crystal	symmetry	theory	K_0 [GPa]	expt.
2H-CuAlO2	P63/mmc	r²SCAN+rVV10	192	CuAlO2 (R-3m): bulk modulus 200 GPa (high-pressure X-ray diffraction)
LaMgAlS4	Imma, No. 74	r2SCAN	71	-
Ta9As	P4/nmm, No. 129	r²SCAN+rVV10	165	-
SnBiPSe	R3m	r2SCAN	40	-
MgZn4O5	Cmc2_1, No. 36	r2SCAN	144	-
NbC8	P6/mmm	r2SCAN	218	-
Ti3WC4	P6_3/mmc, No. 194	r2SCAN	297	-
WSb2O8	Pc	r²SCAN+rVV10	117	-
HfTa2Nb5	R3m, No. 160	r2SCAN	169	-
CuBeO2	P42/mmc	r²SCAN+U	194	-
TlPdTe	Pnma, No. 62	r2SCAN	25	-
ScBeSi	P6_3/mmc, No. 194	r²SCAN+rVV10	106	-